Calculated properties

Cr2Fe(0 1 0) in Fmmm, film thickness 9.7 Å / DFT (r2SCAN) (remark: doubtful: the cells may be in different spin or electronic states, so their differences needn't come from the stated change) / net moment: 0.22 μB per atom
V2CdBr6 in C2/m, two-dimensional (2D) nanosheet, 2-layer-thick film / DFT (LDA) (remark: not the ground state) / net moment: 0.67 μB per atom
Cs4IrO4 in C2/m / PBEsol+SOC / net moment: 0.28 μB per atom
CoC4N2H4Cl2 in Cmmm, sheet, 1 layer / rVV10 / net moment: 0.08 μB per atom
L10 NiFe in P4/mmm / DFT (PBEsol) / net moment: 1.59 μB per atom [experimental value: Fe0.5Ni0.5 (alloy, Fm-3m): saturation moment per atom = 1.69 μB (experimental value quoted from Swartzendruber et al.)]
NiPtO3(11-20) in R-3, film thickness 10.3 Å / hybrid DFT (HSE06) (remark: not the ground state) / net moment: 0.30 μB per atom
CrMo2WPt4Pd4 in Pmm2 / WC / net moment: 0.18 μB per atom
BaV2F6 in P-31m / HISS (remark: not the ground state) / net moment: 0.67 μB per atom
CeRh2Sn2 in P4/nmm / mBEEF / net moment: 0.22 μB per atom
Pd4Ni(1 0 1) in I4/mmm, film thickness 8.1 Å / vdW-DF-cx / net moment: 0.35 μB per atom
FeCo7(11-20) in P-6m2, film thickness 4.9 Å / hybrid DFT (HSE06) / net moment: 2.13 μB per atom
AgNiO2 (silver nickel oxide) in C2/c / DFT (r2SCAN) / net moment: 0.25 μB per atom